Simulation summary

According to PBEsol, Al3AsN2 [I-4m2] (+0.75% isotropic strain within the (001) plane) has an average volume per atom of 13.7 Å^3/atom.
In experiments on C6H4Br2O2Se (Pc), a = 4.015, b = 11.236 Å (120 K, X-ray diffraction, on the paper's own axes). At the r2SCAN+D3(BJ) level, C6H4Br2O2Se [Pc] (at 1 GPa) shows a lattice parameter along the a axis of 3.873 Å, a b lattice parameter of 10.92 Å, a lattice constant c of 9.591 Å, a mass per unit volume of 2.983 g/cm3, a mean nearest-neighbour distance of 1.350 Å and a shortest O nearest-neighbour distance of 1.352 Å.